[r²SCAN+rVV10] Ga2SiTe (I-42d): volumetric mass density = 4.81 g/cc, energy above the convex hull of competing phases = 28 meV/atom, atomization energy per atom = 3.53 eV per atom
[r2SCAN] wurtzite GaN (P63mc): volume per atom = 11.4 Å³/atom [experimental value: volume = 11.52 Å³/atom (diffraction)]
[r2SCAN] Ta5Mn4Ru (P4/mmm, #123), (111) facet, spin-unpolarized: surface energy = 3.21 J/m²
[r2SCAN] LaIrGe3 (I4mm, #107): volumetric mass density = 9.12 g/cc, energy above the convex hull of competing phases = -57 meV/atom, atomization energy per atom = 5.30 eV per atom, density of states at the Fermi level = 0.28 per eV per atom
[r2SCAN] Ni2GeP (Pbcm, #57): volumetric mass density = 7.08 g/cc, energy above the convex hull of competing phases = 30 meV/atom, atomization energy per atom = 4.51 eV per atom, density of states at the Fermi level = 0.48 per eV per atom
[r2SCAN] CaAs2O6 (P-31m, #162), (11-22) facet: surface energy = 0.95 J/m²
[r2SCAN] Mn2Pt5Ga (Cmmm, #65), (111) facet: work function Φ = 4.76 eV
[derived from the RPA on the spins' coupling (on r²SCAN+U's orbitals)] FePO4 (Cmcm): EFM − E_AFM for the lowest antiparallel configuration (RPA) = 12 meV per magnetic atom
[r2SCAN] La3V2N6 (I4/mmm): volume per atom = 13.8 Å³/atom [experimental value: volume = 14.01 Å³/atom (diffraction)]
[r2SCAN] BaScO3 (Pm-3m, #221), (110) facet: surface energy = 0.64 J/m²
[r2SCAN] LaCuNb2O7 (P4/mmm, #123): incompressibility = 147 GPa
[r2SCAN] HfTi3 (P6/mmm): formation energy per atom = -0.01 eV per atom
[r2SCAN] CaPt4Si2 (P42/mnm), (211) surface: surface energy = 1.30 J/m²
[r2SCAN] Ba5P4 (Cmce): magnetic moment = 0.00 μB/atom
[r²SCAN+rVV10] LiAg4F5 (I4, #79), (110) facet: surface energy = 0.77 J/m²
[r2SCAN] Mn5Co2 (C2/m, #12), (31-1) facet: work function Φ = 4.63 eV